According to DFT (r2SCAN), Tl2Ga4O9 (thallium gallium oxide) (space group P3c1, #158) has a formation energy from the elements of -1.6 eV atom⁻¹.

At the DFT (r2SCAN) level, the (01-12) facet of corundum-type V2O3 shows an adsorption energy of intact H2 (r²SCAN) of -0.26 eV.

According to DFT (r2SCAN), the V-Ru-Pd compound V8Ru3Pd (space group P4/mmm, #123) has a magnetic moment of 0.2 μB/atom.

According to DFT (r2SCAN), AlB2 (aluminum boride) (space group P6/mmm, #191) has an elastic shear modulus of 126 GPa and an elastic modulus (E) of 311 GPa. As measured, AlB2 (P6/mmm) has a Young's modulus of 500 GPa (platelet).

At the r2SCAN+rVV10 level, Cs3NbTeS3 (space group P1, #1) (non-spin-polarized) shows a formation energy from the elements of -1.4 eV atom⁻¹.

At the DFT (r2SCAN) level, the (1 1 1) facet of CaRu2B2 (calcium ruthenium boride) (space group Fddd, #70) shows a surface energy σ of 1.5 J m⁻².

At the DFT (r2SCAN) level, In3AlP4 (indium aluminum phosphide) (space group P-43m, #215) shows a mass per unit volume of 4.24 g/cm^3, a decomposition energy ΔEd (compound minus competing phases) of 9 meV atom⁻¹ and an E_coh of 3.51 eV atom⁻¹.

According to r2SCAN+rVV10, Mg2HgZnSe4 (space group I-42m) has an elastic shear modulus of 18 GPa and an elastic modulus (E) of 49 GPa.

At the an estimate of Ce³⁺'s light (PBEsol ΔSCF and a learned potential's force constants, scaled to measurement) level, GdLu2H3O3 (space group Pnma) shows an estimated Ce³⁺ 5d→4f emission energy of 2.20 eV.

According to DFT (r2SCAN), Ba6Sr20MgO26 (space group Cm) has a cell volume per atom of 18 Å³/atom.

According to DFT (r2SCAN), Co16Si15As (space group R3) has a mass per unit volume of 7.03 g/cm^3, a decomposition energy ΔEd (compound minus competing phases) of 35 meV atom⁻¹, an E_coh of 5.07 eV atom⁻¹ and a DOS at the Fermi level of 0.16 per eV per atom.

At the DFT (r2SCAN) level, Ti6RhGa (space group P4/mmm) shows an elastic shear modulus of 52 GPa and an elastic modulus (E) of 137 GPa.

According to DFT (r2SCAN), the (1 0 0) facet of Sc2WRu5B2 (scandium tungsten ruthenium boride) (space group P4/mbm, #127) has a surface energy σ of 2.6 J m⁻².

According to DFT (r2SCAN), LiBaPd (space group Pnma) has a cell volume per atom of 26 Å³/atom.

At the hybrid DFT (HSE06) level, pyrochlore Cd2Ta2O7 shows a calculated minimum direct band gap of 4.11 eV, a calculated SOC-corrected band gap of 3.64 eV, a mass per unit volume of 8.27 g/cm^3 and a decomposition energy ΔEd (compound minus competing phases) of -24 meV atom⁻¹. In the lab, it shows a band gap of 3.35 eV.

At the DFT (r2SCAN) level, the Sr-Zn-In compound Sr2Zn3In5 (space group Ibam, #72) shows a mass per unit volume of 6.32 g/cm^3, a decomposition energy ΔEd (compound minus competing phases) of 23 meV atom⁻¹, an E_coh of 2.39 eV atom⁻¹ and a DOS at the Fermi level of 0.32 per eV per atom.

According to a fit to the RPA's screening (on r2SCAN's bands), Cu3Sc2AlO6 (space group P63/mcm) has a screening wavenumber of 1.37 Å⁻¹.

According to HSEsol, Sr2La2NiO7 (space group C2) has a cell volume per atom of 13 Å³/atom.

At the hybrid DFT (HSE06) level, Lu2O2S (space group P-3m1, #164) shows a calculated minimum direct band gap of 4.27 eV and a calculated SOC-corrected band gap of 4.13 eV. Experimentally, it has an optical gap of 4.48 eV (at an unstated temperature, by diffuse reflectance, on a powder) and a band gap of 4.48 eV (powder, diffuse reflectance).

According to hybrid DFT (HSE06), KTaO2 (potassium tantalum oxide) (space group P63/mmc, #194) has a cell volume per atom of 12 Å³/atom.

According to r2SCAN+rVV10, Na2Sn2O3 (space group I213) has a formation energy from the elements of -1.6 eV atom⁻¹.

At the DFT (r2SCAN) level, Pd2Sc2O7 (palladium scandium oxide) (space group Fd-3m, #227) shows a mass per unit volume of 5.84 g/cm^3, a decomposition energy ΔEd (compound minus competing phases) of -57 meV atom⁻¹ and an E_coh of 5.34 eV atom⁻¹.

According to DFT (r2SCAN), the Co-Zn-Al compound CoZn2Al4 (space group Cmcm, #63) has a cell volume per atom of 14 Å³/atom.

According to RPBE, the (001) surface of WReB4 (space group Pmma) has a C adsorption energy (RPBE) of 1.38 eV, an O adsorption energy (RPBE) of -0.48 eV and a RPBE adsorption energy difference E_ads(C) − E_ads(O) of 1.86 eV.